First-principles data

| compound | space group | theory | volume by a learned potential, on a structure that it relaxed and DFT didn't [Å³ per atom] | formation energy by a learned potential, on a structure that it relaxed and DFT didn't [eV per atom] | energy above rivals by a learned potential, on a structure that it relaxed and DFT didn't [meV per atom] | measured |
|---|---|---|---|---|---|---|
| NaRu3Rh3Ge4 | P-6m2 | a learned potential, on a structure that the potential relaxed and DFT didn't | 15.12 | -0.293 | 108 | - |
| trigonal K1 O8 V4 | P-3m1 | a learned potential, on a structure that the potential relaxed and DFT didn't | 14.52 | -2.388 | 131 | K1 O8 V4 (I4/m): volume = 11.13 Å³/atom (diffraction) |
| Fe2TiSi | P4/mmm | a learned potential, on a structure that the potential relaxed and DFT didn't | 11.48 | -0.477 | 105 | - |
| monoclinic Fe1 K1 O5 P1 Rb1 | P2<sub>1</sub>/m | a learned potential, on a structure that the potential relaxed and DFT didn't | 18.03 | -2.296 | 27 | - |